DFT results

NaTa4O6 (P4/mmm) by r2SCAN+rVV10 -> formation energy -2.5 eV per atom
cubic Ca3SnN (Pm-3m, cubic) by r2SCAN+rVV10 -> formation energy -1.0 eV per atom
α2-Au3Zn by r2SCAN+rVV10 -> formation energy -0.1 eV per atom
trigonal KLiIn2Sb2 (P3m1, trigonal) by r²SCAN -> formation energy -0.5 eV per atom
Y4NiCu3Si4 (Pmm2) by r²SCAN -> formation energy -0.7 eV per atom
triclinic NaNbMoO6 (P1, triclinic) by r²SCAN -> formation energy -2.4 eV per atom
cubic ZnNb2S4 (F-43m, cubic) by r²SCAN -> formation energy -1.1 eV per atom
monoclinic Sr2CdZn3P4 (Pm, monoclinic) by r²SCAN -> formation energy -0.8 eV per atom
rhombohedral Lu2OsCl2 (R-3m, rhombohedral), without spin polarization by vdW-DF3-opt2 -> formation energy -1.2 eV per atom
TmZn2 (Imma) by r²SCAN -> formation energy -0.5 eV per atom
orthorhombic K4AgPbBi2 (Pma2, orthorhombic) by r2SCAN+rVV10 -> formation energy -0.4 eV per atom
CaSn2 (P-3m1) by r²SCAN -> formation energy -0.5 eV per atom
BaMgF4 (Cmc21) by r2SCAN+rVV10 -> formation energy -4.1 eV per atom
orthorhombic NdTaO4 (Cmc2_1, orthorhombic) by r²SCAN -> formation energy -3.5 eV per atom
cubic Y3InO (Pm-3m, cubic) by r²SCAN -> formation energy -1.6 eV per atom
tetragonal Zn2SnTe4 (I-4, tetragonal) by HSE -> formation energy -0.4 eV per atom
cubic Zr3Sn (Fm-3m, cubic) by GGA-PBE -> formation energy -0.2 eV per atom
tetragonal RhPb4 (I422, tetragonal) by r²SCAN -> formation energy 0.0 eV per atom
cubic ScAuGe (F-43m, cubic) by r²SCAN -> formation energy -0.8 eV per atom
hexagonal CsCu3S3 (P-62m, hexagonal) by GGA-PBE -> formation energy -0.4 eV per atom
orthorhombic SbSeI (Pnma, orthorhombic) by r2SCAN+rVV10 -> formation energy -0.3 eV per atom; vs experimental value: formation enthalpy -77.31 kJ/mol (powder, 298 K, electromotive force)
cubic Cs2AgYF6 (Fm-3m, cubic) by HSE -> formation energy -3.1 eV per atom
tetragonal LaAgSb2 (P4/nmm, tetragonal) by GGA-PBE -> formation energy -0.7 eV per atom
orthorhombic Ba2OBr2 (Ibam, orthorhombic) by r2SCAN+rVV10 -> formation energy -2.7 eV per atom